Calculated properties

r2SCAN meta-GGA gives Na2YScS4 (space group P2/m) a theoretical energy gap of 2.28 eV.
HSE06 hybrid DFT gives Sr2FeGeO6 (space group Fm-3m, no. 225) a magnitude of the largest Fe magnetic moment within atomic spheres of 3.61 μ_B.
r²SCAN+rVV10 gives SrSbS2I (space group P21/m, no. 11) a theoretical E_g^dir of 2.34 eV and a theoretical E_gap with SO coupling of 1.96 eV.
r2SCAN meta-GGA gives Al2O3 (space group P1, no. 1) an enthalpy of formation of -3.21 eV per atom. As measured, Al2O3 (R-3c) has a formation enthalpy of -1675 kJ/mol (298.15 K).
r2SCAN meta-GGA gives ScZr2NiCu2In3 (space group Amm2, no. 38) a V/N of 18.1 Å³/atom.
r²SCAN+U+rVV10 gives (VO)2(SeO3)2·5H2O (space group C2/c) a band gap pressure coefficient of -30.7 meV/GPa, a theoretical volumetric deformation potential of the energy gap of 1.12 eV, a theoretical slope of the minimum direct gap vs. ln(V/V_0) of 0.87 eV, a logarithmic derivative of the magnetic moment with respect to volume of 0.16 and a bulk modulus of 36.6 GPa.
r2SCAN meta-GGA predicts that Ni5PtZn6 (space group Cmmm, no. 65) has a width of the hyperbolic frequency range of 0.00 eV and a mean imaginary part of the interband dielectric function from 800 to 2500 nm of 21.
r2SCAN meta-GGA predicts that NaCuTiSeS2 (space group Cmcm, no. 63) has a Fermi-level density of states of 0.14 per eV per atom.